Calculations on Pb6 S3 Sn2 Te5 (Cm) with PET-MAD-S 1.6 (machine-learned potential) (remark: doubtful: the cell and its end members may not have kept one structure) yield a ΔH_mix relative to Pb3SnS4 (R-3m) and Pb3SnTe4 (R-3m) of 38.20 meV/atom.
With HSE06 hybrid DFT, we obtain for W substituting for V in LaVO4 (P21/c) (1 in 4) a calculated widest DOS gap near the Fermi level EF of 2.358 eV, a calculated electronic gap between occupied and empty levels of 2.351 eV, a net spin magnetisation per cell of 1 μB and a highest spin magnetic moment among all atomic sites of 0.755 μB. Experiment gives LaVO4 (P21/c) an optical gap of 3.4 eV (roughly, from a Tauc plot that assumes an indirect gap, at room temperature, by diffuse reflectance, on a polycrystal).
With GGA-PBEsol, we obtain for a neutral Fe vacancy (site 1 of 2) in LuFe2 (P63/mmc) (36-atom cell, Fe-rich) a defect formation energy of 2.4 eV.
Calculations on a F6 In1 Zn1(11-20) slab (R-3) (10.5 Å thin film) with DFT-LDA (remark: doubtful: it includes the strain energy of another functional's geometry) yield a surface formation energy of 0.7 J/m².